DFT results

Hg3Zn2S2Te3 (Imm2, No. 44) was studied in BEEF-vdW, where its volume equals 30.4 Å³ per atom.
BaNi4InO7 (F-43m, No. 216) (spin-parallel state) was studied in DFT (LDA), where its net moment equals 0.37 μB per atom.
L12 Mn3Ge (Pm-3m, No. 221) ((111) plane strained biaxially by +1.6%) was studied in DFT (PBEsol), where its density of states within about 0.2 eV of the Fermi level equals 1.177 states/eV per atom, its mean Fermi velocity equals 1.817 10⁵ m/s, its spin polarisation near the Fermi level equals 57.44 %, its largest spin moment on one atom equals 1.704 μB, its energy relative to the unstrained cell equals 7.551 meV/atom and its mean in-plane stress, positive in tension equals 6.443 GPa. Experiment gives unstrained Mn3Ge (Pm-3m) an ordered moment of 0.87 μB (powder, for Mn, saturation magnetisation per Mn).
UAs (P6_3/mmc, No. 194) (from an initial WZ structure) was studied in hybrid DFT (HSE06), where its energy of formation equals -1.15 eV per atom. When UAs (Fm-3m) is measured, the formation enthalpy is -234.3 kJ/mol (298.15 K, National Bureau of Standards selected thermochemical value).
C8H6N2O2Te4 (P-1, No. 2) ((010) plane strained biaxially by +2%) was studied in r2SCAN+D3(BJ) (remark: doubtful: the gap is so narrow that the bands may be crossed or inverted), where its theoretical smallest direct gap equals 0.154 eV.
Within hybrid DFT (HSE06), Eu2InBi5 (I4/mmm, No. 139) (remark: not the ground state) is found to have a bulk modulus of 45 GPa.
Within BEEF-vdW, KRbCd2Ir2Cl12 (C2, No. 5) (-1% [100] uniaxial strain) is found to have a theoretical band gap of 2.20 eV.
AuCl3 (P21/c) (at 8 GPa) was studied in rev-vdW-DF2, where its lattice constant a equals 5.743 Å, its lattice constant b equals 10.04 Å, its lattice constant c equals 5.775 Å, its density equals 6.299 g/cm³ and its mean distance to the nearest neighbour equals 2.291 Å. As measured, AuCl3 (monoclinic, P21/c) at ambient pressure has a density of 4.7 g/cm³ (298 K).
Sr3As2 (P-3m1, No. 164) was studied in DFT (r2SCAN) (remark: doubtful: it relaxed to a cell whose proportions differ from the given one's by over 8%), where its elastic Debye temperature equals 180.8 K.
IrCo4Ni2 (R3m) was studied in PET-OMat-S (machine-learned potential), where its lowest optical phonon at the zone centre (negative if imaginary) equals 57.18 cm⁻¹.
COS (R3m, No. 160) (P = 3 GPa) was studied in r2SCAN+rVV10, where its volume equals 16.4 Å³ per atom.
Within DFT (PBEsol), TiCoGe (P6_3mc, No. 186) is found to have a density of 7.333 g/cm³, a mean distance to the nearest neighbour of 2.405 Å, a lattice constant a of 3.967 Å, a lattice constant c of 5.961 Å and a shortest distance from Co to another atom of 2.355 Å.
YNiCuZn (R3m, No. 160) (-2% [11-20] uniaxial strain) was studied in CHGNet 0.3.0 (machine-learned potential), where its energy relative to the unstrained cell equals 1.248 meV/atom and its uniaxial stress, positive in tension equals -1.145 GPa.
rhombohedral perovskite LaAlO3 (+3% [0001]/[11-20] shear strain) was studied in DFT (r2SCAN), where its mean electron mass equals 0.61 electron masses.
Within hybrid DFT (HSE06), InAs2Al2P5 (C2221) is found to have a theoretical smallest direct gap of 0.799 eV.
Within DFT (r2SCAN), Ge4SiC (P3m1, No. 156) ((0001) plane strained biaxially by -1%) is found to have a density of states within about 0.2 eV of the Fermi level of 0.113 states/eV per atom, an energy relative to the unstrained cell of 2.556 meV/atom and a mean in-plane stress, positive in tension of -2.056 GPa.
Hf4Te3SeH4I4 (R3m, No. 160) was studied in DFT (LDA), where its theoretical smallest direct gap equals 1.905 eV.
Within hybrid DFT (HSE06), CaO2 (Pna2_1, No. 33) is found to have a lattice constant a of 7.098 Å, a lattice constant b of 3.600 Å, a lattice constant c of 5.899 Å, a density of 3.176 g/cm³ and a mean distance to the nearest neighbour of 1.776 Å. In the lab, it shows a = 7.103, b = 3.594, c = 5.926 Å (synchrotron powder X-ray diffraction, on the paper's own axes). In the lab, CaO2 (I4/mmm) shows a density of 3.23 g/cm³.
Within PET-OMat-S (machine-learned potential), Mg2HgZnS4 (R3m, No. 160) (R3m site ordering, fraction of unlike pairs = 30%) is found to have an energy of formation of -0.93 eV per atom.
Within rev-vdW-DF2, ordered GaTe0.5Se0.5 (P6_3mc, No. 186) ((0001) plane strained biaxially by +1.6%) (remark: without LO-TO splitting) is found to have a top optical phonon of 277 cm⁻¹.
SO2 (Aea2) was studied in rev-vdW-DF2, where its theoretical band gap equals 2.52 eV.
CdHfF6 (P3) was studied in SevenNet-l3i5 (machine-learned potential), where its energy of formation equals -3.21 eV per atom.
Within DFT (LDA), Rb2CsNbO4 (Aem2, No. 39) is found to have a mean electron mass of 0.54 electron masses.
Within DFT (r2SCAN), NbNiGe (Pnma, No. 62) ((001) plane strained biaxially by -1%) is found to have a lattice constant a of 6.231 Å, a lattice constant b of 3.717 Å, a lattice constant c of 7.239 Å, a density of 8.882 g/cm³, a mean distance to the nearest neighbour of 2.445 Å and a shortest distance from Nb to its first shell of neighbours of 2.675 Å.